Calculated properties

At the GGA-PBEsol level, Si2N2O in Cmc21 shows a V/N of 12.1 Å3/atom. Measurements on it find a volume of 11.76 Å³/atom (diffraction).